SOGGA gives a substitutional carbon impurity at the sulfur site (site 2 of 3) in HfS3 [P21/m] (1 in 24) a computed widest gap in the density of states around E_F of 0.647 eV and a computed ε(lowest unoccupied) − ε(highest occupied) of 0.647 eV. Experiment gives undoped HfS3 (monoclinic P2_1/m, P21/m) a band gap of 2.45 eV (single crystal, UV-VIS absorption).
DFT-r2SCAN gives a substitutional platinum impurity at the palladium site (site 1 of 5) in Pd14MgSb [P4/mmm] (1 in 28) a density of electronic states g(E) within roughly 0.4 eV on either side of the Fermi level of 1.107 states/eV per atom.